GaK2BO4 (space group F-43m) was studied in r²SCAN, where its lattice constant a equals 7.547 Å, its calculated density equals 3.441 g/cc, its average nearest-neighbor distance ⟨dNN⟩ equals 1.927 Å, its shortest O–neighbor distance in the first coordination shell equals 1.471 Å and its d_max from O to its first coordination shell equals 1.471 Å.

In the lab, NaF (Fm-3m) shows a = 4.62 Å (298 K, x-ray diffraction) and a density of 2.8 g/cm³ (villiaumite, mineral specific gravity). rock-salt NaF (space group Fm-3m) was studied in GGA-PBE, where its lattice constant a equals 4.696 Å, its calculated density equals 2.692 g/cc and its average nearest-neighbor distance ⟨dNN⟩ equals 2.348 Å.

Ge2Si5C5 (space group P3m1) (at 2 GPa) was studied in r2SCAN+rVV10, where its lattice constant a equals 2.957 Å, its unit-cell edge length c equals 19.23 Å, its calculated density equals 3.941 g/cc, its average nearest-neighbor distance ⟨dNN⟩ equals 1.904 Å, its shortest C–neighbor distance in the first coordination shell equals 1.778 Å and its d_max from C to its first coordination shell equals 2.066 Å.

As measured, NiGe (Pnma) has a = 5.4, b = 3.45, c = 5.85 Å (powder, X-ray diffraction, on the paper's own axes). Within GGA-PBEsol, orthorhombic NiGe (space group Pnma) (-1.6% biaxial strain in the (100) plane) is found to have a lattice constant a of 5.417 Å, a b of 3.387 Å, a unit-cell edge length c of 5.642 Å, a calculated density of 8.426 g/cc, an average nearest-neighbor distance ⟨dNN⟩ of 2.323 Å and a shortest Ge–neighbor distance in the first coordination shell of 2.323 Å.

Within rev-vdW-DF2, ordered W0.5Mo0.5Se2 (space group P-6m2) (+2% biaxial strain in the (0001) plane) is found to have a lattice constant a of 3.368 Å, a unit-cell edge length c of 12.94 Å, a calculated density of 7.781 g/cc, an average nearest-neighbor distance ⟨dNN⟩ of 2.556 Å, a shortest Mo–neighbor distance in the first coordination shell of 2.553 Å and a d_max from Mo to its first coordination shell of 2.553 Å.

Within GGA-PBE, SnAl4Ni15 (space group P4/mmm) is found to have a lattice constant a of 3.603 Å and a unit-cell edge length c of 17.86 Å.

Nb2BiK3O9 (space group P4mm) was studied in GGA-PBE, where its lattice constant a equals 4.101 Å, its unit-cell edge length c equals 12.34 Å, its calculated density equals 5.250 g/cc, its average nearest-neighbor distance ⟨dNN⟩ equals 2.187 Å, its shortest Nb–neighbor distance in the first coordination shell equals 1.944 Å and its d_max from Nb to its first coordination shell equals 2.051 Å.

Within GGA-PBE, Ti3MoSi3Ge (space group Pm) (+3% biaxial strain in the (001) plane) is found to have a lattice constant a of 5.168 Å, a b of 3.739 Å, a unit-cell edge length c of 6.885 Å, a calculated density of 5.324 g/cc, an average nearest-neighbor distance ⟨dNN⟩ of 2.535 Å and a shortest Mo–neighbor distance in the first coordination shell of 2.587 Å.

Cu2AgCo2 (space group R-3m) (+2.4% biaxial strain in the (0001) plane) was studied in GGA-PBE, where its lattice constant a equals 2.695 Å, its unit-cell edge length c equals 31.55 Å, its calculated density equals 8.857 g/cc, its average nearest-neighbor distance ⟨dNN⟩ equals 2.529 Å, its shortest Cu–neighbor distance in the first coordination shell equals 2.559 Å and its d_max from Cu to its first coordination shell equals 2.779 Å.

Experimentally, unstrained Cu2LaSi2 (ThCr2Si2 type, I4/mmm) has a = 4.152, c = 9.932 Å (powder, 300 K, X-ray diffraction). Cu2LaSi2 (space group I4/mmm) (+3% uniaxial strain along [110]) was studied in r²SCAN, where its lattice constant a equals 4.199 Å, its unit-cell edge length c equals 9.783 Å, its calculated density equals 6.205 g/cc, its average nearest-neighbor distance ⟨dNN⟩ equals 2.577 Å, its shortest La–neighbor distance in the first coordination shell equals 3.161 Å and its d_max from La to its first coordination shell equals 3.254 Å.

When unstrained Al8Fe4Gd (ThMn12 type, I4/mmm) is measured, a = 8.75, c = 5.01 Å (X-ray diffraction). Within GGA-PBEsol, Al8Fe4Gd (space group I4/mmm) (-0.8% biaxial strain in the (001) plane) is found to have a lattice constant a of 8.568 Å, a unit-cell edge length c of 4.981 Å, a calculated density of 5.418 g/cc, an average nearest-neighbor distance ⟨dNN⟩ of 2.555 Å, a shortest Al–neighbor distance in the first coordination shell of 2.490 Å and a d_max from Al to its first coordination shell of 3.157 Å.

Within PBE+U, Gd2Au7AlP3 (space group I-4m2) is found to have a lattice constant a of 4.064 Å and a unit-cell edge length c of 30.65 Å.

CdAuPdPt (space group P2/m) (-1.5% biaxial strain in the (001) plane) was studied in GGA-PBEsol, where its lattice constant a equals 4.769 Å, its b equals 2.845 Å, its unit-cell edge length c equals 4.947 Å, its calculated density equals 15.93 g/cc, its average nearest-neighbor distance ⟨dNN⟩ equals 2.776 Å and its shortest Au–neighbor distance in the first coordination shell equals 2.776 Å.

Ge4ScBi3Te10 (space group Pm) (-0.75% biaxial strain in the (001) plane) was studied in r²SCAN, where its lattice constant a equals 9.612 Å, its b equals 5.981 Å, its unit-cell edge length c equals 10.13 Å, its calculated density equals 6.391 g/cc, its average nearest-neighbor distance ⟨dNN⟩ equals 2.833 Å and its shortest Bi–neighbor distance in the first coordination shell equals 2.906 Å.

Within r²SCAN, InYF6 (space group P4/mmm) (-1.5% biaxial strain in the (110) plane) is found to have a lattice constant a of 4.255 Å, a unit-cell edge length c of 8.342 Å, a calculated density of 3.495 g/cc, an average nearest-neighbor distance ⟨dNN⟩ of 2.088 Å, a shortest In–neighbor distance in the first coordination shell of 2.023 Å and a d_max from In to its first coordination shell of 2.127 Å.

YLaH6O6 (space group P-6) (+2.4% biaxial strain in the (0001) plane) was studied in r²SCAN, where its lattice constant a equals 6.567 Å, its unit-cell edge length c equals 3.617 Å, its calculated density equals 4.055 g/cc, its average nearest-neighbor distance ⟨dNN⟩ equals 1.184 Å, its shortest La–neighbor distance in the first coordination shell equals 2.545 Å and its d_max from La to its first coordination shell equals 2.601 Å.

B3N2P (space group Imm2) was studied in r²SCAN, where its lattice constant a equals 2.788 Å, its b equals 8.422 Å, its unit-cell edge length c equals 3.948 Å, its calculated density equals 3.276 g/cc, its average nearest-neighbor distance ⟨dNN⟩ equals 1.643 Å and its shortest N–neighbor distance in the first coordination shell equals 1.596 Å.

Within r²SCAN, Pt2CsS3 (space group R-3m) is found to have a lattice constant a of 7.113 Å, a unit-cell edge length c of 21.38 Å, a calculated density of 6.588 g/cc and an average nearest-neighbor distance ⟨dNN⟩ of 2.557 Å.

Sn2MnAg2F14 (space group C2/m) was studied in PBE+U, where its lattice constant a equals 9.184 Å, its b equals 6.743 Å, its unit-cell edge length c equals 9.309 Å and its interaxial angle β in the conventional cell equals 90.70 deg.

NiCdNaF6 (space group P-31c) was studied in PBE+U, where its lattice constant a equals 5.484 Å and its unit-cell edge length c equals 9.284 Å.

CdMg2Cu3Sb4 (space group P-42m) (at 2 GPa) was studied in GGA-PBEsol, where its lattice constant a equals 5.930 Å, its unit-cell edge length c equals 6.620 Å, its calculated density equals 5.982 g/cc, its average nearest-neighbor distance ⟨dNN⟩ equals 2.646 Å, its shortest Sb–neighbor distance in the first coordination shell equals 2.550 Å and its d_max from Sb to its first coordination shell equals 2.870 Å.

Within GGA-PBEsol, Mo3WNb (space group Fmm2) (+1% biaxial strain in the (001) plane) is found to have a lattice constant a of 3.190 Å, a b of 4.517 Å, a unit-cell edge length c of 22.15 Å, a calculated density of 11.75 g/cc, an average nearest-neighbor distance ⟨dNN⟩ of 2.711 Å and a shortest Mo–neighbor distance in the first coordination shell of 2.693 Å.

Tl2Cs2Br3Cl3 (space group Fmm2) was studied in GGA-PBEsol, where its lattice constant a equals 11.05 Å, its b equals 11.52 Å, its unit-cell edge length c equals 11.30 Å, its calculated density equals 4.712 g/cc and its average nearest-neighbor distance ⟨dNN⟩ equals 2.935 Å.

Within LDA, Ta2Nb2AsBi3 (space group C2) (+1% biaxial strain in the (001) plane) is found to have a lattice constant a of 5.270 Å, a b of 12.33 Å, a unit-cell edge length c of 5.184 Å, a calculated density of 12.32 g/cc, an average nearest-neighbor distance ⟨dNN⟩ of 2.719 Å and a shortest Bi–neighbor distance in the first coordination shell of 2.780 Å.